formula, symmetry, system, lab value, theory, calculated bandgap energy [eV]
tetragonal CuAu2Sc3, "P4/mmm, tetragonal", "(1 1 0) slab, 11.7 Å thick layer", -, HSE06 hybrid DFT, 0.00
monoclinic strontium metaniobate, "C2/m, monoclinic", -, "SrNb2O6 (P21/c): band gap = 4.18 eV (powder, UV-vis diffuse reflectance absorption edge)", LAK, 4.24
orthorhombic Sn2Ge3SeTe4, "Imm2, orthorhombic", "(1 0 0) slab, 8.4 Å thick layer", -, DFT-LDA, 0.31
Mg3ZnO4, Pm, -, -, HSE06 hybrid DFT, 4.17
triclinic AgBaF5, "P-1, triclinic", "(0 0 1) slab, 7.6 Å thick layer", -, HISS, 4.36
tetragonal GaNbZr, "I4/mmm, tetragonal", "(1 0 0) slab, 5.7 Å thick layer", -, HSE06 hybrid DFT, 0.00
Al3NiTi2, -, "(10-10) surface slab, thickness ≈ 9 Å, indices referred to the ordered cell", -, r2SCAN meta-GGA, 0.00
monoclinic Nb2TaV2C5, "C2/m, monoclinic", "(1 1 0) slab, 11.6 Å thick layer", -, SG4, 0.00
NbTa2P3, -, "(10-10) surface slab, ~10 Å slab cut parallel to the {11-20} planes of the hexagonal parent structure", -, HSE06 hybrid DFT, 0.00
PdPt2Fe3, -, "(101) surface slab, thickness ≈ 10 Å, indexed as {301} in the underlying tetragonal cell, Co substituted for the outermost Pt", -, r2SCAN meta-GGA, 0.00
trigonal Y3PTe2, "P-3m1, trigonal", "(10-10) slab, 14.3 Å thick layer", -, DFT-LDA, 0.00
tetragonal MoV, "P4/nmm, tetragonal", "(1 1 0) slab, 10.8 Å thick layer", -, DFT-LDA, 0.00
tetragonal Rb4Cs4TeSe3, "I4mm, tetragonal", -, -, GW (G₀W₀@HSE06), 3.36
tetragonal AgMg2BaSi, "I4mm, tetragonal", "(1 0 0) slab, 6.8 Å thick layer", -, HSE06 hybrid DFT, 0.00
tetragonal AlInAu2Te4, "I-42m, tetragonal", -, -, HSE06 hybrid DFT, 0.33
hexagonal SnFrAs, "P6_3mc, hexagonal", "(10-10) slab, 7.3 Å thick layer", -, HSE06 hybrid DFT, 0.71
tetragonal Ru3MoV2, "P4/mmm, tetragonal", -, -, r2SCAN meta-GGA, 0.00
tetragonal FeMo2Ta3, "P4/mmm, tetragonal", "(1 1 0) slab, 8.9 Å thick layer", -, HSE06 hybrid DFT, 0.00
ordered CoGa0.5Al0.5, -, "(110) surface slab, ~8 Å thick, outermost Al replaced by Hf", -, HSEsol, 0.00
tetragonal BiMgRb, "P4/nmm, tetragonal", "(1 0 0) slab, 4.9 Å thick layer", -, r2SCAN meta-GGA, 1.13
monoclinic Sn6Au3NiPd2, "C2/m, monoclinic", -, -, DFT-LDA, 0.00
monoclinic AlGaIn2Se6, "C2/c, monoclinic", "(0 1 0) slab, 8.2 Å thick layer", -, GW (G₀W₀@r2SCAN), 2.14
MnRh6Al5, Cmmm, -, -, PBEsol+DMFT, 0.00
cubic Cu2P, "Fm-3m, cubic", "(1 1 1) slab, 6.2 Å thick layer", -, HSE06 hybrid DFT, 0.00
MgCdS2, R3m, "(11-20) surface, 10.2 Å film", -, GGA-PBEsol, 2.17
tetragonal PdY2Ge2, "P4/mbm, tetragonal", "(1 0 0) slab, 10.1 Å thick layer", -, HSE06 hybrid DFT, 0.00
orthorhombic Ca2CdAsBi, "Cmc2_1, orthorhombic", "(1 0 0) slab, 6.7 Å thick layer", -, HISS+SOC, 0.40
tetragonal PbSn3, "I-42d, tetragonal", -, -, MGGAC, 0.00
hexagonal Ni3Ti7, "P6_3mc, hexagonal", -, -, HSEsol, 0.00
hexagonal Ga3Ba2Si, "P-6m2, hexagonal", "(11-20) slab, 8.6 Å thick layer", -, HSE06 hybrid DFT, 0.00
tetragonal PbZn2Hf3, "P4/mmm, tetragonal", -, -, HSE06 hybrid DFT, 0.00
tetragonal Cd4Pt, "I4/m, tetragonal", -, -, HSE06 hybrid DFT, 0.00